When Na substituting for Si in Y5Si3 (P63/mcm) (16.7% Na) is calculated with DFT (r2SCAN), the mean density of states in a window of roughly ±0.4 eV centred on E_F is 0.745 states/eV per atom. We ran DFT (PBEsol) on Ga substituting for Si (site 1 of 2) in Zr2Si (P31m) (1 in 9) and found that its mean density of states in a window of roughly ±0.4 eV centred on E_F is 0.874 states/eV per atom. When tin germanide (Sn4Ge3) (No. 1) is calculated with rev-vdW-DF2, the mean density of states in a window of roughly ±0.4 eV centred on E_F is 0.137 states/eV per atom. We ran HSEsol on MgNi4Al8 intermetallic (No. 12) and found that its mean density of states in a window of roughly ±0.4 eV centred on E_F is 0.253 states/eV per atom. When hafnium indium nitride (Hf6In2N) (No. 225) is calculated with hybrid DFT (HSE06), the mean density of states in a window of roughly ±0.4 eV centred on E_F is 0.599 states/eV per atom. When a neutral calcium vacancy defect (Vac_Ca) in CaFe2SiP (No. 107) (cell size N_atoms = 25) is calculated with HSEsol (remark: doubtful: the cells may be in different spin or electronic states, so their differences needn't come from the stated change), the mean density of states in a window of roughly ±0.4 eV centred on E_F is 0.237 states/eV per atom and the total spin moment per cell is 24.91 μB. When a substitutional titanium impurity at the zirconium site (Ti_Zr) in zirconium niobium copper silicide (ZrNbCu2Si4) (No. 99) (1-in-4 replacement) is calculated with hybrid DFT (HSE06), the mean density of states in a window of roughly ±0.4 eV centred on E_F is 0.165 states/eV per atom. Experimentally, Mn3Sn (P63/mmc) has an ordered moment of 3 μB (for Mn, by neutron diffraction). We ran HSEsol on Mn3Sn intermetallic (No. 194) and found that its mean density of states in a window of roughly ±0.4 eV centred on E_F is 0.490 states/eV per atom, its spin polarization near E_F is -57.46 % and its max. atomic spin moment m_s is 4.210 μB. When a neutral hafnium vacancy defect (Vac_Hf) (6-fold site) in Hf3B2Bi (No. 194) (cell size N_atoms = 36) is calculated with hybrid DFT (HSE06), the mean density of states in a window of roughly ±0.4 eV centred on E_F is 0.350 states/eV per atom. When a substitutional silver impurity at the copper site (Ag_Cu) in Pd3CuGa2 intermetallic (No. 15) (1-in-4 replacement) is calculated with BEEF-vdW, the mean density of states in a window of roughly ±0.4 eV centred on E_F is 0.263 states/eV per atom. When Ge substituting for Fe in FeCo2Ga (Fm-3m) (1 in 8) is calculated with r²SCAN+rVV10, the mean density of states in a window of roughly ±0.4 eV centred on E_F is 0.449 states/eV per atom, the spin polarization near E_F is -12.65 %, the total spin moment per cell is 37.21 μB and the max. atomic spin moment m_s is 2.972 μB. We ran DFT (r2SCAN) on Al substituting for Fe in YFe2Ge2 (I4/mmm) (1 in 10) and found that its mean density of states in a window of roughly ±0.4 eV centred on E_F is 0.588 states/eV per atom, its spin polarization near E_F is -37.19 %, its total spin moment per cell is 20.47 μB and its max. atomic spin moment m_s is 2.437 μB. When In2CuAu3Sn3 (P3m1) is calculated with vdW-DF-cx, the mean density of states in a window of roughly ±0.4 eV centred on E_F is 0.353 states/eV per atom. We ran r²SCAN+SOC on neutral interstitial barium (Ba_i) in barium palladium phosphide (BaPdP) (No. 187) (cell size N_atoms = 24) (remark: doubtful) and found that its mean density of states in a window of roughly ±0.4 eV centred on E_F is 0.268 states/eV per atom. We ran WC on a neutral Y-on-Te antisite (next to 4 Sr and 2 Y) in Sr4YTe5 (I4/m) (30-atom cell) and found that its mean density of states in a window of roughly ±0.4 eV centred on E_F is 0.622 states/eV per atom. We ran HSEsol on a substitutional silver impurity at the magnesium site (Ag_Mg) in ordered CaMg0.5Zn1.5 (No. 194) (1-in-6 replacement) and found that its mean density of states in a window of roughly ±0.4 eV centred on E_F is 0.434 states/eV per atom. When a substitutional silver impurity at the magnesium site (Ag_Mg) in BaCaMg intermetallic (No. 107) (1-in-9 replacement) is calculated with N12-SX, the mean density of states in a window of roughly ±0.4 eV centred on E_F is 0.875 states/eV per atom. When zirconium aluminum nitride (Zr4AlN2) (No. 63) is calculated with DFT-LDA, the mean density of states in a window of roughly ±0.4 eV centred on E_F is 0.428 states/eV per atom. When Pt substituting for Pd (next to 3 Ca and 6 In) in CaPdIn (P31m) (1 in 9) is calculated with optB88-vdW, the mean density of states in a window of roughly ±0.4 eV centred on E_F is 0.496 states/eV per atom. When La2Ru2Ga intermetallic (No. 15) is calculated with DFT (PBEsol), the mean density of states in a window of roughly ±0.4 eV centred on E_F is 0.655 states/eV per atom, the G_H is 23.85 GPa, the VRH-averaged elastic modulus E is 66.24 GPa, the frequency of the highest optical mode at Γ in the computed cell is 223.9 1/cm, the ν_H is 0.389 and the polycrystalline P-wave velocity is 3.889 km s⁻¹. When VCd3Ga3 intermetallic (No. 166) is calculated with DFT (r2SCAN), the mean density of states in a window of roughly ±0.4 eV centred on E_F is 0.388 states/eV per atom, the G_H is 46.91 GPa, the VRH-averaged elastic modulus E is 119.1 GPa, the C11 is 174.6 GPa, the C12 is 58.86 GPa and the C13 is 42.66 GPa. When a substitutional aluminum impurity at the indium site (Al_In) (next to 4 Ag and 8 Ti) in Ti4AgIn3 intermetallic (No. 69) (1-in-12 replacement) is calculated with r²SCAN+SOC, the mean density of states in a window of roughly ±0.4 eV centred on E_F is 0.961 states/eV per atom. We ran HISS on a substitutional germanium impurity at the silicon site (Ge_Si) in calcium aluminum silicide (CaAl2Si2) (No. 194) (1-in-12 replacement) and found that its mean density of states in a window of roughly ±0.4 eV centred on E_F is 0.074 states/eV per atom. When a neutral K vacancy (12-fold site) in K3NiO2 (P42/mnm) (24-atom cell) is calculated with DFT (PBEsol), the mean density of states in a window of roughly ±0.4 eV centred on E_F is 0.485 states/eV per atom, the spin polarization near E_F is -99.62 %, the total spin moment per cell is 5 μB and the max. atomic spin moment m_s is 0.936 μB.